Computed values

Ca2CrAs2O9 in P21/m
functional: PBE+U
largest spin moment on one atom: 2.240 μB

ordered Ga0.5Al0.5P in P3m1, trigonal, +1.5% [11-20] uniaxial strain, lateral dimensions fixed
functional: PBE
remark: without LO-TO splitting
highest zone-center phonon: 430 cm-1

MgGeP2 in Pna2_1, orthorhombic
functional: PBE
volume: 22.7 Å³/atom

TaWCo6 in P-6m2
functional: PET-OMat-S (machine-learned potential)
bulk modulus: 243 GPa

tetragonal LiH2N
functional: r2SCAN
static dielectric constant: 6.3

anti-Ruddlesden-Popper Sr4Sb2O
functional: SevenNet-l3i5+D3(BJ) (machine-learned potential)
elastic constant C44: 14.95 GPa
Poisson's ratio (Hill average): 0.298
longitudinal speed of sound in a polycrystal: 3.788 km/s
transverse speed of sound in a polycrystal: 2.031 km/s
elastic Debye temperature: 217.7 K

ordered LiCl0.5Br0.5 in R-3m, rhombohedral, shear strain of +1.5% between the [1-100] and [0001] directions
functional: PBE
static dielectric constant: 17.5

GeSi2O6 in C222, orthorhombic
functional: HSE06
theoretical band gap: 6.19 eV

Sc2SbFeO6 in Cm, monoclinic
functional: PBEsol
largest spin moment on one atom: 3.764 μB

antifluorite K2ReBr6
functional: optB86b-vdW
remark: not the ground state
largest spin moment on one atom: 2.347 μB

Au2CuSn3 in C2/m, monoclinic, +1% isotropic strain within the (001) plane
functional: PBE
volume: 22.5 Å³/atom

TiNbC2 in R-3m, rhombohedral
functional: WC
density of states within about 0.2 eV of the Fermi level: 0.315 states/eV per atom
mean Fermi velocity: 6.206 10⁵ m/s

2H-SiC in P63mc, started as wurtzite
functional: rev-vdW-DF2
theoretical smallest direct gap: 3.977 eV
experimental value: SiC (cubic, F-43m): smallest direct gap 6.0 eV (300 K)

B2PN, freestanding sheet, uniaxial ε = -0.8% along the shortest lattice translation
functional: HSE06
theoretical band gap: 2.65 eV

simple cubic Sn, R-3m symmetry prior to optimization
functional: PBE
volume: 29.5 Å³/atom
experimental value: Sn (I41/amd): volume 27.05 Å³/atom (diffraction)

Pt5InP in P4/mmm, tetragonal
functional: PBE
volume: 16.1 Å³/atom

NaHgP in P6_3mc, hexagonal
functional: PBEsol
lowest optical phonon at the zone centre (negative if imaginary): 15.94 cm⁻¹

Cd5Se2Te3 in R3m
functional: PET-MAD-S 1.6 (machine-learned potential)
formation energy: -0.64 eV/atom

IrRhAl6 in P-6m2, hexagonal
functional: r2SCAN
density of states within about 0.2 eV of the Fermi level: 0.253 states/eV per atom

Fe3Pd4Ni2Si3 in P-3m1, trigonal, using the Fe3Co4Ni2Si3 cell parameters
functional: PBE
magnetic moment: 0.59 μB/atom

S in P3_221, trigonal, +1.5% isotropic strain within the (0001) plane
functional: PBEsol+D3
remark: without LO-TO splitting
highest zone-center phonon: 489 cm-1
experimental value: unstrained S (orthorhombic (rhombic), Fddd): highest zone-centre phonon 473 cm⁻¹ (polycrystal, 300 K, Raman-active Ag internal mode, Raman scattering)

α-Sn2P2O7 in P2_1/c, monoclinic, +1.5% isotropic strain within the (001) plane
functional: PET-OMat-S (machine-learned potential)
volume: 16.8 Å³/atom
experimental value: unstrained Sn2P2O7 (P-1): volume 15.19 Å³/atom (293 K, diffraction)

Ge
functional: PBEsol
remark: without LO-TO splitting
highest zone-center phonon: 285 cm-1
experimental value: highest zone-centre phonon 301 cm⁻¹ (diamond type, Raman scattering)

ordered ZnS0.5Se0.5 in R3m, rhombohedral
functional: Stillinger-Weber (force field)
bulk modulus: 84 GPa

InB7P5As3 in Cm, monoclinic
functional: PET-OMAD-S (machine-learned potential)
bulk modulus: 129 GPa

Ta5VC6 in P-3m1, trigonal
functional: PET-MAD-S 1.6 (machine-learned potential)
formation energy: -0.70 eV/atom

Cs2SrSnCl6 in P4/mmm
functional: PET-OMAD-S (machine-learned potential)
formation energy: -1.90 eV/atom

PbGePAs in R3m, rhombohedral, at 8 GPa
functional: PET-MAD-S 1.6+D3(BJ) (machine-learned potential)
volume: 24.1 Å³/atom

La2FeAlO6 in R-3, rhombohedral
functional: PBE
remark: doubtful
hole mass (harmonic mean over directions): 1.912 m_e

TiMoSi4 in Amm2, orthorhombic
functional: PBE
density of states within about 0.2 eV of the Fermi level: 0.590 states/eV per atom

Au4NBr in P-43m, cubic
functional: PET-OMat-S (machine-learned potential)
remark: without LO-TO splitting
highest zone-center phonon: 603 cm-1

Ga4NAs3 in Cmmm, orthorhombic
functional: PET-OMAD-S (machine-learned potential)
remark: doubtful: it relaxed to a cell whose proportions differ from the given one's by over 8%
volume: 16.4 Å³/atom